Calculated properties

[HSE06] indium(II) telluride (No. 160), 2D sheet, 1-layer slab: electron affinity = 3.53 eV
[PBEsol] Co3GaSnS2 (R-3m), Al substituting for Ga, 1 in 4: cell length a = 5.189 Å, cell length c = 12.79 Å, average bond length at the dopant site (6 nearest neighbors) = 2.608 Å, relative change in mean atomic volume = -0.146 %
[LDA] S₂SiSnTe₂ (No. 6): average volume per atom = 24.1 Å3/atom
[PBE] SnSiC2 (P63mc), (10-10) surface, 5.8 Å film: average nearest-neighbour interatomic distance = 1.894 Å, extent of the slab's atomic coordinates along the surface normal = 4.793 Å, separation of the closest pair of atoms = 1.743 Å
[optB86b-vdW] CGe₂Si₄Sn (No. 6) (remark: doubtful: it includes the strain energy of another functional's geometry): E_mix (ref. Si₄Ge₃Sn and Si₄C₃Sn, both Pm) = 18.08 meV per atom
[LDA] ordered WTe₁.₅S₀.₅ (No. 8): conduction-band effective mass = 0.62 m_e
[vdW-DF-cx] N₄ScTi₃ (No. 221): average DOS within approximately ±0.4 eV of the Fermi level = 0.379 states/eV per atom
[r²SCAN] Be₂BrN₂Y (No. 187): cell length a = 3.154 Å, cell length c = 8.719 Å
[MACE-MPA-0+D3(BJ) (machine-learned potential)] hexagonal perovskite rubidium nickel trichloride, neutral Rb vacancy (V(Rb)), 30-atom cell, μ_i = μ_i(pure element): defect formation energy = 4.11 eV
[PBEsol] Ba₄Cl₄P₄Sn₃Zr, 2D sheet (remark: doubtful): WF = 3.58 eV
[HSE06] Al₂NP (No. 156): computed direct gap E_g,dir = 0.222 eV
[EAM (force field)] NiCuAl (P3m1), (11-20) surface, 4.0 Å film: specific surface energy = 1.62 J/m²
[HSE06] MgO₂Pb(100) surface (No. 129), 9.6 Å slab: computed band-gap energy = 2.30 eV
[WC] L11 NiCu (R-3m): total magnetic moment per atom = 0.05 μ_B/atom
[r²SCAN] niobium hemicarbide (No. 164), neutral interstitial H (Hᵢ), biaxial ε_∥ = -1% on (0001), 27 atoms/cell: average DOS within approximately ±0.4 eV of the Fermi level = 0.356 states/eV per atom
[PBEsol] CaO₂Sn (No. 99): bulk modulus B = 34 GPa
[PBE] K2NiF4-type AgCs₂F₄(001) surface (No. 139), 14.8 Å slab: average DOS within approximately ±0.2 eV of the Fermi level = 0.457 states/eV per atom
[PBEsol] metallic silver(112̄0) surface (No. 166), 7.2 Å slab (remark: doubtful: the k-mesh, or the interpolation on it, may be too coarse): WF = 4.26 eV [experimental value: Ag (phase not stated): work function 4.3 eV (in vacuum)]
[r²SCAN] SnGeO4 (P-421m), (001) surface, 6.1 Å film (remark: doubtful: it includes the strain energy of another functional's geometry): specific surface energy = 1.35 J/m²
[PBE] ordered GaP₀.₅As₀.₅(100) surface (No. 31), 5.9 Å slab: specific surface energy = 0.68 J/m²
[MS2] LiGaS2 (I-42d), (110) surface, 10.0 Å film: electron affinity = 3.39 eV
[PBE] δ-MoN (P63mc): cell length a = 5.750 Å, cell length c = 5.666 Å [experimental value: a = 5.737, c = 5.619 Å (powder, neutron diffraction)]
[MACE-MPA-0 (machine-learned potential)] BaHfO₆PbSr (No. 216): average volume per atom = 15.2 Å3/atom
[HSE06] BaN₈OSi₆ (No. 8), substitutional vanadium impurity at the Si site (next to 3 N and 1 O), 1/12 substitution (remark: doubtful): computed max. energy gap near E_F = 2.833 eV